Simulation summary

- CdCuAl4O8 in F-43m: DFT (PBEsol) net magnetic moment 0.07 μB per atom
- Fe2Co2PdNi3 in Pmm2, +4.5% shear strain between [100] and [010]: DFT (PBEsol) net magnetic moment 1.38 μB per atom
- Fe2SnSi in P-6m2, at p = 6 GPa: DFT (PBE) net magnetic moment 0.56 μB per atom
- chromium orthoniobate (CrNbO4) in Cmmm, FM: r2SCAN meta-GGA net magnetic moment 0.50 μB per atom
- MnSiN2 in Pna21: r2SCAN meta-GGA net magnetic moment 0.00 μB per atom
- VGaO2F2 in C2/c: r2SCAN meta-GGA net magnetic moment 0.33 μB per atom
- L10 NiFe in P4/mmm, -0.75% uniaxial strain along [001]: revPBE net magnetic moment 1.64 μB per atom [experiment: unstrained Fe0.5Ni0.5 (alloy, Fm-3m): saturation moment per atom = 1.65 μB (magnetisation)]
- CuAgCr2Ti2S8 in Imm2: r2SCAN meta-GGA net magnetic moment 0.43 μB per atom
- pyrophanite (manganese(II) titanate) in R-3, (0001)-plane biaxial strain: -4.5%: PBE+U net magnetic moment 0.00 μB per atom
- LiVBr4 in I41md: DFT (PBE) net magnetic moment 0.33 μB per atom
- PdNi in Pm-3m: r2SCAN meta-GGA net magnetic moment 0.56 μB per atom
- CrTi2HfN4 in Pmmm, (001)-plane biaxial strain: +1%: DFT (PBEsol) net magnetic moment 0.22 μB per atom
- Lu2FeAlO6 in I4/m: DFT (PBEsol) (remark: not the ground state) net magnetic moment 0.31 μB per atom
- Fe2Co3Ni3 in Fmmm: r2SCAN meta-GGA net magnetic moment 1.66 μB per atom
- fct CoPt, FM: DFT-LDA net magnetic moment 1.11 μB per atom [experiment: CoPt (P4/mmm): net moment = 1.2 μB/atom]
- NaGdO2 in I41/amd, +3% (001) biaxial strain, out-of-plane dimension fixed: r2SCAN meta-GGA net magnetic moment 1.75 μB per atom
- KYMo2O6 in P-6m2: DFT (PBE) net magnetic moment 0.20 μB per atom
- gadolinium scandium oxide (GdScO3) in P3m1: DFT (PBE) net magnetic moment 1.40 μB per atom
- Bi2RuFeO6 in R3, ε_[0001] = +1.2%, uniaxial: r2SCAN meta-GGA net magnetic moment 0.49 μB per atom
- BaMnSb2 in I4/mmm, +1% (001) biaxial strain, out-of-plane dimension fixed: DFT (PBE) net magnetic moment 0.00 μB per atom
- Mn3Sn in P63/mmc, spins ferromagnetic: DFT (PBEsol) net magnetic moment 1.25 μB per atom
- Sc2MnAlO6 in P4/mmm: DFT-LDA (remark: doubtful) net magnetic moment 0.22 μB per atom
- MnPt3 in P4/mmm: DFT (PBEsol) (remark: not the ground state) net magnetic moment 0.00 μB per atom [experiment: MnPt3 (Cu3Au type, Pm-3m): saturation moment per atom = 1.01 μB (0 K, ordered state)]
- Co3Ni3Cu2 in Pmm2, (100)-plane biaxial strain: +2%: WC net magnetic moment 0.83 μB per atom